Simulation summary

We ran r2SCAN+rVV10 on Na2DyTmSe4 (space group P2/m) (remark: 4f levels left out) and found that its calculated band gap is 2.20 eV.
We ran DFT-r2SCAN on MgPtAu2 (space group I-4m2) and found that its interband ε2 (0.5 eV) is 4.4, its interband ε2 (0.75 eV) is 6.5, its interband ε2 (1 eV) is 18, its interband ε2 (1.25 eV) is 33, its interband ε2 (1.5 eV) is 26 and its interband ε2 (2 eV) is 17.
We ran DFT-r2SCAN on BaCa2Zn (space group Immm) and found that its field gradient Vzz (Ba) is -6.94 ×10²¹ V/m², its field gradient's asymmetry (Ba) is 0.18, its quadrupole coupling size (Ba) is 39.6 MHz, its highest NQR line (Ba) is 19.9 MHz, its field gradient Vzz (Ca) is 1.58 ×10²¹ V/m² and its field gradient's asymmetry (Ca) is 0.03.
We ran DFT-r2SCAN on VMo4 (space group C2/m, #12) and found that its energy of formation is -0.08 eV/atom.
When MnNiAl12 (space group Amm2, #38) is calculated with DFT-r2SCAN, the states at the Fermi level is 0.34 per eV per atom.
When K2Hf2O5 (space group Pnna, #52) is calculated with DFT-r2SCAN, the electron density of states mass is 2.5 m_e, the effective density of conduction states at 300 K is 1e+20 per cm³, the distance to the next conduction band is 0.00 eV, the hole mass is 5.6 m_e, the hole density of states mass is 13 m_e and the effective density of valence states at 300 K is 1.2e+21 per cm³.
We ran DFT-r2SCAN on MgSnGeO5 (space group C2/c, #15) and found that its mean Bader charge (Mg) is 1.79 e, its mean Bader charge (Sn) is 2.62 e, its mean Bader charge (Ge) is 2.46 e and its mean Bader charge (O) is -1.37 e.
We ran DFT-r2SCAN on MgMn2S4 (space group I41/amd, #141) and found that its hole mass (in the ab plane) is 2.2 m_e and its hole mass (along c) is 0.46 m_e.
We ran DFT-r2SCAN on V2ZnAl (space group P4/mmm) and found that its net moment is 0.00 μB/atom.
When Hf2C (space group P-3m1, #164) is calculated with DFT-r2SCAN, the energy of formation is -0.73 eV/atom.
We ran DFT-r2SCAN on cobalt diphosphide (space group P21/c, #14) and found that its mean Bader basin volume (Co) is 9.8 Å³ and its mean Bader basin volume (P) is 14.5 Å³.
When Y2Rh2CuSi3 (space group Amm2) is calculated with DFT-r2SCAN, the elastic constant (C44) is 81.6 GPa, the elastic constant (C55) is 85.9 GPa and the elastic constant (C66) is 113 GPa.
When VNi6Zn5 (space group Cmmm) is calculated with DFT-r2SCAN, the unscreened plasma energy of free electrons is 3.51 eV, the least unscreened plasma energy over polarisations is 2.40 eV, the lowest plasmon is 14.30 eV, the plasmonic quality −ε1/ε2 at 633 nm is 0.22, the sunlight absorbed by an opaque piece is 38 % and the daylight through a 10 nm film is 18 %.
We ran r2SCAN+rVV10 on 3R-niobium(IV) sulfide and found that its gap slope with pressure is -8.8 meV/GPa, its calculated gap slope with log volume is 0.33 eV, its calculated least direct gap slope with log volume is 0.28 eV, its log moment slope with log volume is 0.49 and its hydrostatic bulk modulus is 37.8 GPa. In the lab, NbS2 (R3m) shows a bulk modulus of 57 GPa (3-layer polytype, powder X-ray diffraction in a diamond anvil cell to 14 GPa).
When FeCoB (space group Pnma, #62) is calculated with DFT-r2SCAN, the states at the Fermi level is 0.42 per eV per atom.
We ran r2SCAN+rVV10 on Eu4OI6 (space group P63mc, #186) and found that its field gradient Vzz (O) is 0.50 ×10²¹ V/m², its field gradient's asymmetry (O) is 0.00, its quadrupole coupling size (O) is 0.312 MHz and its highest NQR line (O) is 0.093 MHz.
We ran r2SCAN+rVV10 on C6H12N5NaO5 (space group P-1) and found that its nearest neighbours (O–H) is 0.98 Å, its nearest neighbours (C–H) is 1.08 Å, its nearest neighbours (O–N) is 1.31 Å, its nearest neighbours (N–N) is 1.32 Å, its nearest neighbours (C–N) is 1.34 Å and its nearest neighbours (C–C) is 1.37 Å.
We ran r2SCAN shifted to the HSE06 gap on Sr5(AsO4)3Cl apatite and found that its refractive index at long wavelengths is 1.72, its electronic permittivity is 2.95, its refractive index at 589 nm is 1.74, its birefringence at long wavelengths is 0.002, its birefringence at 589 nm is 0.002 and its Abbe number is 57.
When CaNiCrO(PO4)2 (space group Pnma, #62) is calculated with r2SCAN+U, the net moment is 0.00 μB/atom.
When Na4CdH6 (space group Cc, #9) is calculated with r2SCAN + spin-orbit coupling, the valence spin splitting is 17 meV and the conduction spin splitting is 0.00 meV.
We ran DFT-r2SCAN on CaCoSi2 (space group R-3m, #166) and found that its calculated band gap is 0.00 eV.
When NaLi2AsI6 (space group R3, #146) is calculated with r2SCAN+rVV10, the mean electron mass is 3.40 m_e.
When YGaAl4 (space group Immm, #71) is calculated with DFT-r2SCAN, the plasma frequency is 6.07 eV, the rms Fermi velocity is 8.61 ×10⁵ m/s, the resistivity times mean free path is 12.2 ×10⁻¹⁶ Ω m², the lowest plasma frequency is 5.55 eV, the highest plasma frequency is 6.40 eV and the resistivity times mean free path along best axis is 11.1 ×10⁻¹⁶ Ω m².
When LiRaPO4 (space group P31c) is calculated with DFT-r2SCAN, the hole mass (in the ab plane) is 4.0 m_e and the hole mass (along c) is 1.7 m_e.
We ran r2SCAN+rVV10 on NaCuSc2Cl8 (space group P-1, #2) and found that its energy of formation is -2.09 eV/atom.
We ran r2SCAN shifted to the HSE06 gap on Sr2MnHfS5 (space group Cmc21) and found that its refractive index at long wavelengths is 2.41, its electronic permittivity is 5.81, its refractive index at 589 nm is 2.60, its birefringence at long wavelengths is 0.125, its birefringence at 589 nm is 0.199 and its onset of direct absorption at 1 per μm is 2.38 eV.
When CaRh3ZnGa (space group P-6m2, #187) is calculated with DFT-r2SCAN, the field gradient Vzz (Ca) is 0.28 ×10²¹ V/m², the field gradient's asymmetry (Ca) is 0.00, the quadrupole coupling size (Ca) is 0.276 MHz, the highest NQR line (Ca) is 0.059 MHz, the field gradient Vzz (Rh) is -5.96 ×10²¹ V/m² and the field gradient's asymmetry (Rh) is 0.44.
We ran DFT-r2SCAN on IrPtCuGa (space group F-43m) and found that its elastic constant (C11) is 284 GPa, its elastic constant (C12) is 212 GPa and its elastic constant (C44) is 113 GPa.
When HoNi4P2 (space group P42/mnm, #136) is calculated with DFT-r2SCAN, the absorption of a small sphere in water (400 to 700 nm) is 21 μm²/μm³ and the absorption of a small sphere in water (700 to 1350 nm) is 6.4 μm²/μm³.
When C6H10BaNiO11 (space group Cc) is calculated with r2SCAN+U+rVV10, the gap slope with pressure is 9.7 meV/GPa, the calculated gap slope with log volume is -0.24 eV, the calculated least direct gap slope with log volume is 0.13 eV, the log moment slope with log volume is -0.02 and the hydrostatic bulk modulus is 24.7 GPa.
We ran DFT-r2SCAN on ScOs3B4 (space group Cmcm, #63) and found that its reflectance (450 nm) is 46 %, its reflectance (550 nm) is 49 %, its reflectance (633 nm) is 47 % and its reflectance (650 nm) is 46 %.
We ran DFT-HSE06 on GdBiI6 (space group C2, #5) and found that its calculated band gap is 3.46 eV.